[PET-OMat-S (machine-learned potential)] RhRuHf₂ [P4/mmm] (remark: without LO-TO splitting): top zone-centre optical mode = 186 1/cm
[DFT-PBEsol] Nb₂S₅ [C2/c] (remark: without LO-TO splitting): top zone-centre optical mode = 437 1/cm
[rigid-ion Morse (force field)] ZrNiO₃ [R3̄], (101̄0) biaxial strain, ε = +1% (remark: without LO-TO splitting): top zone-centre optical mode = 778 1/cm
[rVV10] ZnCdAl2I8 [P1] (remark: without LO-TO splitting): top zone-centre optical mode = 359 1/cm
[DFT-HSE06] Zr2Sn [P63/mmc] (remark: without LO-TO splitting): top zone-centre optical mode = 227 1/cm
[MACE-MPA-0 (machine-learned potential)] RuNiZr₄ [I422] (remark: without LO-TO splitting): top zone-centre optical mode = 200 1/cm
[DFT (LDA)] SnPbTe₂ [R3m], +2.4% [11̄00] uniaxial strain (remark: without LO-TO splitting): top zone-centre optical mode = 137 1/cm [experiment: unstrained Pb0.5Sn0.5Te (alloy, cubic rocksalt, Fm-3m): highest zone-centre phonon 41.13 cm⁻¹ (300 K, inelastic neutron scattering)]
[MACE-MPA-0+D3(BJ) (machine-learned potential)] InSbS₄ [P2/m], -1.5% [010] uniaxial strain (remark: doubtful: it relaxed to a cell whose proportions differ from the given one's by over 8%; without LO-TO splitting): top zone-centre optical mode = 309 1/cm
[PET-OMat-S (machine-learned potential)] CdMgSSe [P3m1], under an applied pressure of 8 GPa (remark: without LO-TO splitting): top zone-centre optical mode = 377 1/cm
[rVV10] GeBi2S4 [R-3m], at 1.5 GPa (remark: without LO-TO splitting): top zone-centre optical mode = 266 1/cm
[DFT-r2SCAN] Bi₃Ca₆IBr₂ [C2/m] (remark: without LO-TO splitting): top zone-centre optical mode = 202 1/cm
[SevenNet-0 (machine-learned potential)] Zn₂Sc [P6̄2m] (remark: doubtful: it relaxed to a cell whose proportions differ from the given one's by over 8%; without LO-TO splitting): top zone-centre optical mode = 175 1/cm
[DFT-PBEsol] In2BiSbSe4 [P2/m] (remark: without LO-TO splitting): top zone-centre optical mode = 136 1/cm
[r2SCAN+rVV10] SrGe₂Cl₆ [C2/m] (remark: without LO-TO splitting): top zone-centre optical mode = 263 1/cm
[SevenNet-0 (machine-learned potential)] Nb₅TaNa₂O₁₆ [P1] (remark: without LO-TO splitting): top zone-centre optical mode = 859 1/cm
[DFT-PBEsol] Zr₃Cd₂O₈ [C2/m] (remark: without LO-TO splitting): top zone-centre optical mode = 648 1/cm
[MACE-MPA-0 (machine-learned potential)] GaPbTi₂Zr₂ [I4mm] (remark: without LO-TO splitting): top zone-centre optical mode = 221 1/cm
[r2SCAN+D3(BJ)] Li₂H₆PtO₆ [P3̄], biaxially strained by -2.25% in the (0001) plane, cell otherwise fixed (remark: without LO-TO splitting): top zone-centre optical mode = 3554 1/cm
[rigid-ion Morse (force field)] MgBa₃O₄ [Cmmm] (remark: without LO-TO splitting): top zone-centre optical mode = 498 1/cm
[DFT-r2SCAN] AgSrSi₃ [I4mm], (110) biaxial strain, ε = +1.2% (remark: without LO-TO splitting): top zone-centre optical mode = 347 1/cm
[DFT-r2SCAN] Ba₂CN₂Cl₂ [C2/m] (remark: without LO-TO splitting): top zone-centre optical mode = 2042 1/cm
[DFT-PBEsol] AlLu₃C₂F₄ [Cm], cell parameters taken from Lu₃ScC₂F₄ (remark: without LO-TO splitting): top zone-centre optical mode = 684 1/cm
[PET-OMat-S (machine-learned potential)] MoWCdSrO₈ [I4̄] (remark: without LO-TO splitting): top zone-centre optical mode = 842 1/cm
[PBEsol+D3] CaGeF6 [R-3m] (remark: without LO-TO splitting): top zone-centre optical mode = 627 1/cm
[PET-OMat-S (machine-learned potential)] HfZrN2 [P4/mmm] (remark: without LO-TO splitting): top zone-centre optical mode = 486 1/cm
[DFT-PBEsol] ZnCdBe₂Se₄ [Amm2] (remark: without LO-TO splitting): top zone-centre optical mode = 508 1/cm
[DFT-r2SCAN] InAg₂PdCo [P3m1] (remark: without LO-TO splitting): top zone-centre optical mode = 214 1/cm
[r2SCAN+D3(BJ)] HfPt3S8 [P-3m1] (remark: without LO-TO splitting): top zone-centre optical mode = 345 1/cm
[DFT-r2SCAN] Ga₃ZnBa [I4̄m2] (remark: without LO-TO splitting): top zone-centre optical mode = 180 1/cm
[PET-OMat-S+D3(BJ) (machine-learned potential)] BCl₃ [P6₃/m], under an applied pressure of 1 GPa (remark: without LO-TO splitting): top zone-centre optical mode = 922 1/cm
[DFT-PBEsol] CuIn3Sb2Te2 [P-4m2], -3% uniaxial strain along [100], other dimensions held (remark: without LO-TO splitting): top zone-centre optical mode = 189 1/cm
[DFT-PBEsol] AlSc₃N₄ [Pm3̄m], -0.75% [001] uniaxial strain (remark: without LO-TO splitting): top zone-centre optical mode = 572 1/cm